DFT results

At the PBEsol level, TiLa2MgO6 in C2/m, monoclinic (+2.4% strain applied along the [001] axis) shows a low-frequency dielectric constant of 39.1. Experimentally, unstrained TiLa2MgO6 (P21/c) has a static permittivity of 28.4 (powder, Hakki-Coleman microwave resonator). At the PBEsol level, Cs2AgBiCl6 double perovskite in Fm-3m shows a low-frequency dielectric constant of 13.7. According to r2SCAN+D3(BJ)-ATM, ordered LiI0.5Br0.5 in I-42d, tetragonal has a low-frequency dielectric constant of 4.7. At the r2SCAN level, Mg2BaP2O8 in R-3, rhombohedral shows a low-frequency dielectric constant of 8.8.